| crystal | space group | system | theory | remark | result | experimental value |
|---|---|---|---|---|---|---|
| AlN with the flat-layer hexagonal structure, held unbuckled | - | pinned to the wurtzite polymorph's (0001) surface mesh, biaxial in-plane strain of +1% | r2SCAN | not checked against measurements | cell parameter a 3.138 Å; c-axis length 4.352 Å | - |
| w-Al₀.₇₅Sc₀.₂₅N:Y with Y at 8.33% of cation sites | - | (0001) growth plane, +3% biaxial strain, disorder represented by a single quasi-random Al₃₂Sc₁₂Y₄N₄₈ supercell | LDA | not checked against measurements | cell parameter a 3.364 Å; c-axis length 4.744 Å | - |
| wurtzite-type ZnO with sodium substituted on 8.33% and yttrium on 8.33% of the cation sites | - | unstressed, disorder represented by a single Zn₄₀Na₄Y₄O₄₈ quasirandom cell | HSE06 | not checked against measurements | cell parameter a 3.333 Å; c-axis length 5.235 Å | - |
| vacancy-compensated La-doped Pca2₁ Hf₀.₅Zr₀.₅O₂, La on 12.5% of cation sites and vacancies on 3.12% of O sites | - | (001) growth plane, +2% biaxial strain, disorder represented by a single quasi-random Hf₁₄Zr₁₄La₄O₆₂ supercell | r²SCAN+rVV10 | not checked against measurements; the polar phase is strongly distorted | cell parameter a 5.393 Å; cell length b 5.214 Å; c-axis length 5.096 Å | - |
| BaNiSn3 | I4mm | - | r2SCAN | - | unit-cell edge length a 4.833 Å; unit cell dimension c 10.974 Å | a = 4.82 Å (single crystal, single-crystal X-ray diffraction) |
| rutile cell of 8 TiO₂ formula units in which 4 Ga and 4 Sb occupy Ti sites | - | most stable configuration found, fully relaxed, P4̄21m symmetry, ideal rutile axes, a ≤ b | PBEsol | not checked against measurements | lattice parameter along the a axis 4.623 Å; unit-cell dimension b 4.623 Å; cell length c 3.061 Å; V_f.u. 32.72 Å³ | - |
| layered hexagonal (held flat) GaN with Gd on 16.7% of the cation sites | - | clamped to the wurtzite phase's (0001) plane at +2% biaxial strain, one quasi-random Ga40Gd8N48 cell | PBEsol | not checked against measurements | cell parameter a 3.359 Å; c-axis length 4.958 Å | - |
| B₂LuOs₃ | P6/mmm, #191 | - | r2SCAN | - | unit-cell edge length a 5.490 Å; unit cell dimension c 3.012 Å | a = 5.457, c = 3.052 Å (hexagonal CeCo3B2 type) |